Computed values

O6RuSr2Ti (space group #225) | r2SCAN+D3(BJ)-ATM | average DOS within approximately ±0.4 eV of the Fermi level 0.204 states/eV per atom | spin polarisation near the Fermi level -96.73 % | maximum spin magnetic moment on a single atom 1.246 μB
Cd4Pt2Sr (space group #136) | r2SCAN (remark: doubtful: the k-mesh, or the interpolation on it, may be too coarse) | lattice parameter a 8.326 angstrom | c 4.439 angstrom [expt.: a = 8.235, c = 4.482 Å (293 K, diffraction)]
(10-10) Ga2MgPd4Sc surface (space group #166), slab thickness = 6.4 Å | HSE06 (remark: doubtful: it includes the strain energy of another functional's geometry) | γ_surf 1.36 J/m2
As2In6NP3 (space group #6), Pb-on-In substitution (site 2 of 6), on 1 of 12 sublattice sites | HSE06 | calculated HOMO-LUMO gap 0.000 eV
(001) In5NiPd6 surface (space group #71), slab thickness = 6.5 Å | LDA (remark: doubtful: it includes the strain energy of another functional's geometry) | γ_surf 1.13 J/m2
(10-10) AuBaPd2 surface (space group #166), slab thickness = 8.0 Å | PBEsol | average DOS within approximately ±0.2 eV of the Fermi level 0.472 states/eV per atom
(001) Ge2LaNi surface (space group #63), slab thickness = 8.4 Å | HSE06 | electron work function 3.91 eV
S4Se4Sn3Zr (space group #12) | MACE-MPA-0 (machine-learned potential) | isotropic shear modulus μ (Hill approximation) 17.61 GPa | Young's modulus (Voigt–Reuss–Hill average) 44.17 GPa | Poisson's ratio (Voigt–Reuss–Hill average) 0.254
Pt4Ni3Al2 (space group C2/m), Co substituting for Pt (next to 4 Al, 4 Ni and 4 Pt), 1 in 16 | r2SCAN+rVV10 (remark: doubtful: the cells may be in different spin or electronic states, so their differences needn't come from the stated change) | average DOS within approximately ±0.4 eV of the Fermi level 0.710 states/eV per atom
magnesium germanium phosphide (space group #115), neutral P antisite on the Ge site, 32-atom simulation cell, with respect to the elemental phases | SCAN (remark: doubtful: it includes the strain energy of another functional's geometry) | defect formation energy 1.10 eV
Ge3NO4F3 (space group R3) | r2SCAN+rVV10 | median energy of optical transitions 7.334 eV
(100) AlAs5Ga2In2 surface (space group #119), slab thickness = 4.1 Å | HSE06 | E_vac − E_CBM 3.55 eV